Computed values

When ordered InTe0.375Se0.375S0.25 (#156) (under uniaxial strain of -2.4% in the [1-100] direction) is calculated with optB88-vdW (remark: doubtful: the gap is so narrow that the bands may be crossed or inverted), the theoretical energy band gap is 0.1 eV.
We ran HSE06@PBE on RuO4 (#15) (at a pressure of 4 GPa) and found that its theoretical energy band gap is 3.4 eV.
We ran LDA (VWN) on Pd3Li (#221) and found that its theoretical energy band gap is 0.0 eV.
When ZrSi3C2Ge2 (#160) (at a pressure of 2.5 GPa) is calculated with GFN1-xTB (tight binding), the theoretical energy band gap is 0.0 eV.
When AgLiSiSe3 (#9) (at a pressure of 6 GPa) is calculated with PBEsol, the theoretical energy band gap is 0.4 eV.
When ordered LiCl0.5I0.5 (#166) (biaxially strained by -3.6% in the (10-10) plane, cell otherwise fixed) is calculated with PBE, the theoretical energy band gap is 3.3 eV.
When Cu2NiCo (#25) (under uniaxial strain of +0.5% in the [001] direction) is calculated with LDA, the theoretical energy band gap is 0.0 eV.
When TaScO4 (#7) (at a pressure of 6 GPa) is calculated with TPSS, the theoretical energy band gap is 3.3 eV.
We ran HSE06 on macedonite (TiPbO3) and found that its theoretical energy band gap is 2.9 eV.
We ran HSE03 on ordered BaZr0.5Ti0.5O3 (#99) (under uniaxial strain of +1% in the [100] direction) and found that its theoretical energy band gap is 3.8 eV. When unstrained BaZr0.5Ti0.5O3 (alloy, Pm-3m) is measured, the band gap is 3.3 eV (diffuse reflectance).
When ZrI4 (C2/c) is calculated with PBE+D3(BJ), the theoretical energy band gap is 1.6 eV.
We ran HSE06@PBE on ordered Ga0.5Al0.5As0.875Sb0.125 (#6) (under uniaxial strain of -2% in the [001] direction) and found that its theoretical energy band gap is 1.2 eV.
We ran LDA on ZrTiSn2Se8 (P2/m) and found that its theoretical energy band gap is 0.0 eV.
We ran PBEsol on NbTi3Si2Ge2 (Pmmm) (-1% uniaxial strain along [001]) and found that its theoretical energy band gap is 0.0 eV.
When ordered Cd0.5Zn0.5SiO3 (#146) (under biaxial strain of +4.5% in the (0001) plane) is calculated with GW (G₀W₀@PBE), the theoretical energy band gap is 4.3 eV.
When alpha-Li2O (under biaxial strain of +2.4% in the (001) plane) is calculated with GW (G₀W₀@PBE), the theoretical energy band gap is 7.1 eV. Experimentally, unstrained Li2O (Fm-3m) has a band gap of 8.0 eV.
When ordered Hf0.5Zr0.5O2 (#18) is calculated with PBEsol, the theoretical energy band gap is 4.4 eV.
We ran LAK on SnCs2Br3I3 (#42) (biaxially strained by +2.25% in the (001) plane, cell otherwise fixed) and found that its theoretical energy band gap is 1.1 eV. When unstrained SnCs2Br3I3 (cubic, Fm-3m) is measured, the band gap is 1.43 eV.
When C15 V2Ta (#227) (in the HfV2 lattice) is calculated with LDA, the theoretical energy band gap is 0.0 eV. When unstrained V2Ta (C-15, Fd-3m) is measured, the band gap is 0 eV (a metal, no gap).
When Ba2SrF6 (#164) is calculated with HSE06@PBE, the theoretical energy band gap is 8.9 eV.
When wurtzite CdTe (#186) is calculated with r2SCAN, the theoretical energy band gap is 1.2 eV. In the lab, CdTe (P63mc) shows a band gap of 1.47 eV (film, UV-Vis absorption).
We ran LDA on SiGe5N8 (Pm) (-1.5% uniaxial strain along [010], other dimensions held) and found that its theoretical energy band gap is 2.7 eV.
We ran PBEsol on Zn4Te3O (#215) and found that its theoretical energy band gap is 0.0 eV.
When CaSnS3 (P4mm) is calculated with PBEsol, the theoretical energy band gap is 0.0 eV. In experiments on CaSnS3 (orthorhombic, Pnma), the band gap is 1.72 eV (film).